DFT results

| Crystal | Symmetry | Case | Functional | Remark | Formation energy per atom [eV per atom] | lab value |
|---|---|---|---|---|---|---|
| LaSb2 | Cmce | - | PET-OMAD-S (machine-learned potential) | - | -0.83 | formation enthalpy -276 kJ/mol (300 K, direct-reaction isoperibol calorimetry) |
| FeNiB | Ima2 | - | r2SCAN meta-GGA | doubtful: it includes the strain energy of another functional's geometry | -0.20 | - |
| NiAgCu4 | Cm | - | RPBE | - | 0.10 | - |
| Fe2PtPd | Pmmm | - | SevenNet-0 (machine-learned potential) | - | -0.17 | - |
| ZrO2 | P42/nmc | - | PW91 | doubtful: it includes the strain energy of another functional's geometry | -3.50 | ZrO2 (monoclinic, P21/c): formation enthalpy -261.5 kcal/mol (298 K) |
| Al2Ga4P2As3Sb | Cm | - | DFT (PBEsol) | - | -0.31 | - |
| monoclinic Ga2O3 | - | - | MACE-MPA-0+D3(BJ) (machine-learned potential) | - | -2.09 | formation enthalpy -1079 kJ/mol |
| BaSr3Zr2Sn2O12 | I4mm | - | WC | doubtful: it includes the strain energy of another functional's geometry | -2.98 | - |
| Ir3Al4 | C2/m | - | MACE-MPA-0 (machine-learned potential) | - | -0.49 | - |
| 2H-WSSe | P63mc | sheet, 1 layer | DFT-LDA | - | -0.76 | - |
| SbPO4 | P21/m | 2D slab, 1 layer thick | MACE-MPA-0 (machine-learned potential) | doubtful: it includes the strain energy of another functional's geometry | -2.03 | - |
| Y4P2Se3 | P-6m2 | - | r2SCAN meta-GGA | - | -1.62 | - |
| WC-type MoN | P-6m2 | - | DFT-LDA | doubtful: it includes the strain energy of another functional's geometry | -0.95 | MoN (phase not stated): formation enthalpy -17 kcal/mol, or -0.369 eV/atom |
| Nb6AlSn | Pm-3 | - | r2SCAN meta-GGA | - | -0.22 | - |
| B20 AuBe | - | - | SevenNet-l3i5 (machine-learned potential) | - | -0.15 | - |
| In3GaPAs2Sb | Pm | - | DFT (PBE) | doubtful: it includes the strain energy of another functional's geometry | -0.20 | - |
| TiGeSi | F222 | - | PET-MAD-S 1.6 (machine-learned potential) | - | -0.44 | - |
| VTiTaC3 | I4mm | - | DFT (PBE) | doubtful: it includes the strain energy of another functional's geometry | -0.70 | - |
| HgZnSnSe2S2 | C2 | - | PET-OMAD-S (machine-learned potential) | - | -0.40 | - |
| W2NbVO8 | Cmm2 | - | DFT (PBE) | - | -2.17 | - |
| SiS2 | - | 2D slab | PET-OMAD-S (machine-learned potential) | - | -0.67 | - |
| spinel CdGa2O4 | Fd-3m | - | revPBE | doubtful: it includes the strain energy of another functional's geometry | -1.47 | formation enthalpy -324.1 kcal/mol (298 K) |
| L12 HfRh3 | - | - | DFT (PBE) | - | -0.75 | - |
| Si8Ge3C3Sn2 | P3m1 | - | MACE-MPA-0 (machine-learned potential) | doubtful: it relaxed to a cell whose proportions differ from the given one's by over 8% | 0.41 | - |